Computed values

In2SeS (Pmn21), (110) surface, 3.8 Å film / vdW-DF3-opt1 / IP: 5.81 eV
manganese mononitride (#87), (100) surface plane, film 11.1 angstroms in thickness / MACE-MPA-0 (machine-learned potential) / surface energy: 0.69 J m⁻²
BaPt2Ga2 (#139), K on the Ba site (K_Ba), 1 in every 5 substituted / PET-MAD-S 1.6 (machine-learned potential) / substitution energy E_sub: 1.83 eV
HfTeSe4 (#10), freestanding sheet, 3-layer-thick film / HSE06+D3(BJ) / IP: 5.85 eV
ZrAuIn (#186), (11-20) surface plane, film 11.4 angstroms in thickness / DFT (LDA) / WF: 4.68 eV
Cs3CdCl5 (#140), In on the Cd site (In_Cd), 1 in every 4 substituted / DFT-r2SCAN / lattice parameter a: 9.206 angstrom / unit-cell parameter c: 15.50 angstrom / average nearest-neighbor distance at the 4-coordinate dopant site: 2.587 angstrom / relative variation of the volume per atom: 0.893 %
HfP2O6F2 (P-3m1) / r²SCAN+D3(BJ) / formation energy: -3.06 eV atom⁻¹
La2Pt4CuSi3 (#21), Ge on the Si site (Ge_Si) (5-fold site), 1 in every 9 substituted / rev-vdW-DF2 / N(E) within ~0.4 eV of EF: 0.513 states/eV per atom
α-quartz silica, Nb on the Si site (Nb_Si), 1 in every 9 substituted / TASK / total magnetic moment per cell: 0.997 μB
gallium-III (#139) / DFT-r2SCAN / volume: 17.8 Å³/atom; vs experimental value: Ga (Cmcm): volume 18.68 Å³/atom (257 K, diffraction)
Ge5Si3 (P-4m2), P substituting for Ge (site 3 of 3), 1 in 20 / OFR2 (remark: doubtful: it includes the strain energy of another functional's geometry) / substitution energy E_sub: 0.55 eV
FeCo5Al4, (110) slab, around 8 Å in thickness / DFT-PBEsol / magnetic moment per atom: 0.50 μB per atom
Bi3SbS6 (#36), (110) surface plane, film 8.5 angstroms in thickness / DFT-HSE06 / calculated VBM–CBM gap: 2.18 eV
Y5Ge3C (#193) / r²SCAN+SOC / N(E) within ~0.4 eV of EF: 0.485 states/eV per atom
CoCu3 (#187), (11-20) surface plane, film 3.7 angstroms in thickness / EAM (force field) / surface energy: 1.89 J m⁻²
Y3Ir2Pd (#65), neutral Pd-on-Ir antisite (Pd_Ir), relative to the pure elements, supercell of 24 atoms / DFT-PBEsol / formation energy E_f: -0.30 eV
ScPtCu (#107), (110) surface plane, film 9.5 angstroms in thickness / DFT-PBEsol / WF: 3.95 eV
Y2Ir3PtSi4 (#115), neutral Pt-on-Si antisite (Pt_Si) (site 3 of 3), relative to the pure elements, supercell of 30 atoms / DFT-r2SCAN / formation energy E_f: 2.05 eV
1T-silicon ditelluride, Au on the Si site (Au_Si), doped with 5.56% gold / rVV10 / N(E) within ~0.4 eV of EF: 0.498 states/eV per atom
WPt2Ni2 (#12) / SevenNet-0 (machine-learned potential) (remark: doubtful: it relaxed to a cell whose proportions differ from the given one's by over 8%) / volume: 13.6 Å³/atom
TaNb2W3Al2 (#5) / DFT-r2SCAN / crystallographic density Dx: 12.36 g/cm^3 / average distance from each atom to its closest neighbor: 2.604 angstrom / lattice parameter a: 7.154 angstrom / lattice parameter b: 7.172 angstrom / unit-cell parameter c: 5.092 angstrom / lattice parameter β (conventional cell): 90.35 degrees
Ca2NI (#194), neutral vacant N site (Va_N), relative to the pure elements, supercell of 32 atoms / DFT-HSE06 (remark: doubtful: it includes the strain energy of another functional's geometry) / formation energy E_f: 3.77 eV
CsMoTeO6 (#149), (11-20) surface plane, film 8.0 angstroms in thickness / DFT-r2SCAN / surface energy: 0.32 J m⁻²
ordered MgGe0.5Si0.5O3 (#14), (010) surface plane, film 7.6 angstroms in thickness / rigid-ion Morse (force field) / surface energy: 1.85 J m⁻²